DFT results

When MnCu4In [F-43m] (↑↑↓↓) is calculated with r2SCAN, the D(E) averaged from about 0.4 eV below to about 0.4 eV above EF is 0.399 states/eV per atom and the largest local spin magnetic moment μ_spin is 4.024 Bohr magnetons. When MnCu4In (P63mc) is measured, the ordered moment is 4.5 μB (for Mn, at 22 K, by neutron diffraction).

We ran AM05 on Zr4CoPt3Ge4 [Pm] and found that its D(E) averaged from about 0.4 eV below to about 0.4 eV above EF is 0.527 states/eV per atom.